{"compound": "Au₆Si", "space_group": "P4/mmm", "method": "AM05", "bulk elastic modulus [GPa]": 155}
{"compound": "RuAgCo₂Al₄", "space_group": "I4/mmm", "method": "BEEF-vdW", "bulk elastic modulus [GPa]": 159}
{"compound": "Cs2YScSe4", "space_group": "P-3m1", "method": "r²SCAN", "bulk elastic modulus [GPa]": 40}
{"compound": "CaRh3Si2", "space_group": "P6/mmm", "method": "PET-MAD-S 1.6 (machine-learned potential)", "bulk elastic modulus [GPa]": 156}
{"compound": "Pt₂CuAl₄", "space_group": "I4/mmm", "method": "EAM (force field)", "bulk elastic modulus [GPa]": 107}
{"compound": "SrCu₃Ge₄O₁₂", "space_group": "Im3̄", "system": "lattice parameters set to SrCu₃Sn₄O₁₂ values", "method": "GGA-PBEsol", "remark": "doubtful: two programs disagree under PBEsol", "bulk elastic modulus [GPa]": 96}
{"compound": "Sc₄Sb₂PSe", "space_group": "P4/mmm", "method": "r²SCAN", "bulk elastic modulus [GPa]": 81}
{"compound": "ScInGe", "space_group": "Cmcm", "method": "PET-OMat-S (machine-learned potential)", "bulk elastic modulus [GPa]": 70}
{"compound": "ScNbMnFe", "space_group": "F4̄3m", "method": "PET-OMat-S (machine-learned potential)", "bulk elastic modulus [GPa]": 155}
{"compound": "Ru₃RhNiAl₅", "space_group": "P4mm", "method": "GGA-PBEsol", "bulk elastic modulus [GPa]": 207}
{"compound": "CsBe2I5", "space_group": "C2", "method": "HSE", "bulk elastic modulus [GPa]": 8}
{"compound": "Pd₂Ni₃B₂", "space_group": "C2/m", "method": "PET-OMat-S (machine-learned potential)", "bulk elastic modulus [GPa]": 204}
{"compound": "TiWCo₉Cu", "space_group": "R3m", "method": "GGA-PBEsol", "bulk elastic modulus [GPa]": 243}
{"compound": "Zr₃O", "space_group": "P6₃22", "method": "SevenNet-0 (machine-learned potential)", "bulk elastic modulus [GPa]": 102}
{"compound": "Zr6CO2", "space_group": "P-31m", "method": "GGA-PBEsol", "bulk elastic modulus [GPa]": 171}
{"compound": "Cs₆H₂ClF₃", "space_group": "Cm", "method": "r²SCAN", "bulk elastic modulus [GPa]": 16}
{"compound": "Nb₂WAl", "space_group": "P4/mmm", "method": "r²SCAN", "bulk elastic modulus [GPa]": 191}
{"compound": "LuTaN₂O", "space_group": "P4mm", "system": "at 10 gigapascals", "method": "r²SCAN", "bulk elastic modulus [GPa]": 187}
{"compound": "CdMg₅Se₆", "space_group": "P3m1", "method": "HSE", "bulk elastic modulus [GPa]": 50}
{"compound": "Ca2SnN2", "space_group": "C2/m", "method": "GGA-PBEsol", "bulk elastic modulus [GPa]": 80}
{"compound": "Ga₄AlN₂As₃", "space_group": "Imm2", "method": "PET-MAD-S 1.6 (machine-learned potential)", "bulk elastic modulus [GPa]": 102}
{"compound": "Ca₂Pt₂Ga", "space_group": "Immm", "method": "r²SCAN", "bulk elastic modulus [GPa]": 88}
{"compound": "rocksalt GaTe", "space_group": "Fm3̄m", "method": "MACE-MPA-0 (machine-learned potential)", "bulk elastic modulus [GPa]": 49, "lab value": "GaTe (C2/m): bulk modulus = 30 GPa (lattice constants under pressure)"}
{"compound": "Zr₄Ti₂MoBi", "space_group": "Amm2", "method": "MACE-MPA-0 (machine-learned potential)", "bulk elastic modulus [GPa]": 107}
{"compound": "TaZr₂Ru₄Ge₂Si₂", "space_group": "Immm", "method": "GGA-PBEsol", "bulk elastic modulus [GPa]": 208}
{"compound": "Ti₂Co₃Al", "space_group": "Cmmm", "method": "MACE-MPA-0 (machine-learned potential)", "bulk elastic modulus [GPa]": 176}
{"compound": "Zr₄RuAu", "space_group": "P4/mmm", "method": "PET-OMat-S (machine-learned potential)", "bulk elastic modulus [GPa]": 122}
{"compound": "Zr2MnSi2", "space_group": "C2/m", "method": "MACE-MPA-0 (machine-learned potential)", "bulk elastic modulus [GPa]": 131}
{"compound": "Mg₃Hg₂Se₅", "space_group": "R3m", "method": "SevenNet-l3i5 (machine-learned potential)", "bulk elastic modulus [GPa]": 43}
{"compound": "LaRu2Zn2C", "space_group": "P4/mmm", "method": "vdW-DF-cx", "bulk elastic modulus [GPa]": 166}
{"compound": "Ti₄Ga₃Al", "space_group": "Pmm2", "system": "lattice parameters set to Zr₄Ga₃Al values", "method": "PET-OMat-S (machine-learned potential)", "bulk elastic modulus [GPa]": 34}
{"compound": "Ta₃Re₄Si", "space_group": "Pmmm", "method": "PET-OMat-S (machine-learned potential)", "bulk elastic modulus [GPa]": 268}